1. Sn2As2Se5 [P-3m1], P-3m1 order with 0% unlike pairs: DFT-HSE06 computed electronic band gap 0.00 eV
2. In4Te2SeS [R3m], +0.75% biaxial strain in the (0001) plane: vdW-DF3-opt1 computed electronic band gap 0.00 eV
3. barium palladium sulfide BaPd2S4 [P2_1/m], +1.6% biaxial strain in the (001) plane, other dimensions held: GW (G0W0 from PBE) computed electronic band gap 1.61 eV
4. Sc4TeSe5 [C2]: DFT-HSE06 computed electronic band gap 1.64 eV
5. zirconium tantalum tin sulfide ZrTaSnS6 [Cm], -0.5% biaxial strain in the (001) plane: HSE06+D3(BJ) computed electronic band gap 0.00 eV
6. CdAs2S4 [R-3m]: r²SCAN+D3(BJ) computed electronic band gap 0.95 eV
7. LaSi4C4 [P-6m2]: SCAN computed electronic band gap 0.00 eV
8. NpC6 [P4/mmm]: PBEsol+SOC (remark: not the ground state) computed electronic band gap 0.00 eV
9. Nb-Mn-Pd compound NbMnPd6 [P4/mmm], at 10 GPa: AM05 computed electronic band gap 0.00 eV
10. Ti3Ru4Ni2Al3 [P-3m1], P-3m1 order with 33% unlike pairs: DFT-PBEsol computed electronic band gap 0.00 eV
11. spinel nickel germanate: mBEEF computed electronic band gap 2.10 eV
12. W3SeS [Cmcm]: BEEF-vdW computed electronic band gap 0.00 eV
13. Fe-Co compound Fe7Co [Pmmm]: OFR2 computed electronic band gap 0.00 eV
14. La-Fe-Ir-Pb compound La2FeIr4Pb3 [P-4m2]: DFT-HSE06 computed electronic band gap 0.00 eV
15. C10H4N4S4 [P2_1/c], at 2 GPa: v2-sregTM computed electronic band gap 1.70 eV [measured: C10H4N4S4 (P21/c) at ambient pressure: optical gap 2.61 eV (powder, diffuse reflectance)]
16. TaNbAsO7F [Amm2]: DFT-PBEsol computed electronic band gap 0.00 eV